- La2RuAlO6 (P4/mmm, No. 123): GGA-PBEsol D(E) averaged from about 0.2 eV below to about 0.2 eV above EF 0.339 states/eV per atom, spin polarization near EF -10.48 %, maximum site-projected spin moment 0.209 Bohr magnetons
- CuMnAs (Pmm2, No. 25), +1% biaxial strain in the (001) plane: GGA-PBEsol D(E) averaged from about 0.2 eV below to about 0.2 eV above EF 0.616 states/eV per atom, spin polarization near EF 11.84 %, maximum site-projected spin moment 3.287 Bohr magnetons, strain-induced change in total energy 1.339 meV/atom, average in-plane stress (σxx + σyy)/2 (tensile > 0) 1.790 GPa [measured: CuMnAs (Pnma): ordered moment 4.3 μB (for Mn, give or take 0.2, at 6 K, by neutron diffraction, on a single crystal of Cu₀.₉₈Mn₀.₉₆As)]
- rhenium(VI) oxide (ReO3) (P6_322, No. 182), +3% biaxial strain in the (0001) plane, other dimensions held: GGA-PBE D(E) averaged from about 0.2 eV below to about 0.2 eV above EF 0.229 states/eV per atom, strain-induced change in total energy 24.25 meV/atom, average in-plane stress (σxx + σyy)/2 (tensile > 0) 10.69 GPa
- elemental cadmium (Cd) (Fm-3m, No. 225): GGA-PBE D(E) averaged from about 0.2 eV below to about 0.2 eV above EF 0.383 states/eV per atom, Fermi velocity averaged over the Fermi surface 14.72 10⁵ m/s, elastic stiffness c11 59.91 GPa, elastic stiffness c12 31.40 GPa, elastic stiffness c44 -1.95 GPa